Crystal & Symmetry & Case & Theory & Calculated bandgap [eV] & observed \\
\hline
orthorhombic nickel monoaluminide & No. 38 & - & DFT-r2SCAN & 0.00 & NiAl (CsCl structure, Pm-3m): band gap = 0 eV (metallic, no gap) \\
Sr2HfO4 & Pbam & -1.5% biaxial strain in the (001) plane & DFT-HSE06 & 5.02 & - \\
hexagonal intermetallic VRu$_{3}$ & No. 194 & - & HSEsol & 0.00 & - \\
orthorhombic intermetallic Ba$_{2}$Au$_{3}$Ga & No. 25 & - & r2SCAN+SOC & 0.00 & - \\
orthorhombic In$_{2}$Al$_{2}$As$_{3}$Sb & No. 38 & - & DFT-HSE06 & 0.60 & - \\
Nb2Ti3Mn & R-3m & - & DFT-HSE06 & 0.00 & - \\
orthorhombic Ba$_{4}$BiSbO$_{8}$ & No. 65 & - & DFT-HSE06 & 2.69 & - \\
L12 CrPd$_{3}$ & - & uniaxial [001] strain of -0.5% & r2SCAN+rVV10 & 0.00 & - \\
W3MoTe8 & P-6m2 & - & r2SCAN+SOC & 0.70 & - \\
Ruddlesden-Popper strontium orthotitanate & No. 139 & (110) in-plane biaxial strain of +1% & DSH & 4.68 & unstrained Sr2TiO4 (I4/mmm): band gap = 3.52 eV (powder, 295 K, diffuse reflectance) \\
SrMg3O4 & Pm-3m & - & DFT-HSE06 & 3.78 & - \\
rhombohedral yttrium scandium aluminum nitride (YSc$_{2}$AlN$_{4}$) & No. 160 & - & DFT-HSE06 & 1.17 & - \\